DFT results

In experiments on TiSb (P63/mmc), the formation enthalpy is -0.6561 eV/atom (powder, 298 K, high-temperature direct synthesis calorimetry). TiSb (space group Fm-3m) was studied in r²SCAN, where its E_f equals -0.40 eV atom⁻¹.
Within r²SCAN, the (112) surface of Al6 Hf1 Li1 (space group P4/mmm, no. 123) is found to have an E_surf of 1.07 J/m2.
The (001) surface of potassium perruthenate (space group I4₁/a, no. 88) was studied in RPBE (remark: relaxed again to a c axis 11% longer than its try's), where its RPBE ΔE_ads(*H) equals -0.50 eV, its adsorption energy of CH₃ calculated with the RPBE functional equals 0.74 eV and its RPBE adsorption energy of H relative to that of CH₃ equals -1.24 eV.
Within r²SCAN, CaCdTi2O6 (space group R3) is found to have a magnetic moment of 0.00 μ_B/atom.
The (112̄1) surface of Eu3 H1 (space group P6₃/mcm, no. 193) was studied in r²SCAN, where its E_surf equals 0.62 J/m2.
Ca2 Ge3 O8 (space group C2/m, no. 12) was studied in r²SCAN, where its density equals 4.68 g/cm3, its decomposition energy ΔEd (compound minus competing phases) equals 18 meV/atom and its energy of cohesion equals 5.33 eV atom⁻¹.
Al1 Sb1 Te1 (space group Pnma, no. 62) was studied in a search for surface states (r2SCAN+rVV10) (remark: may differ on a face or cut of like energy), where its calculated surface electronic gap from a semilocal exchange-correlation functional equals 0.47 eV.
Within r²SCAN, the (10-10) surface of Ta2Ni3Ge (space group P63/mmc) is found to have an E_surf of 2.45 J/m2.
Within HSE06, NiGa2Se4 (space group P-3m1) is found to have a calculated band gap Eg of 1.51 eV.
Sn1 Y1 Zn1 (space group P6₃/mmc, no. 194) was studied in r2SCAN+rVV10, where its density equals 6.62 g/cm3, its decomposition energy ΔEd (compound minus competing phases) equals -60 meV/atom, its energy of cohesion equals 3.87 eV atom⁻¹ and its density of states at the Fermi level equals 0.16 per eV per atom.
lithium cobalt silicate (space group Pmn2₁, no. 31) was studied in r2SCAN+U, where its shear modulus equals 50 GPa and its Young's modulus equals 128 GPa.
The (110) surface of Ca4 N4 Ti1 (space group P1̄, no. 2) was studied in r²SCAN, where its E_surf equals 1.16 J/m2.
A neutral Ca vacancy in CaPtIn2 (space group Cmcm) (Ca-rich) was studied in r²SCAN, where its defect formation energy equals 2.62 eV.
Fe1 O6 Rh1 Sr3 (space group R3̄c, no. 167) was studied in r²SCAN, where its compression modulus equals 127 GPa.
TiRe3 (space group P4/mmm) was studied in r²SCAN, where its E_f equals -0.25 eV atom⁻¹.
Within r2SCAN+rVV10, alpha-NaFeO2-type SrHfN₂ is found to have a compression modulus of 172 GPa.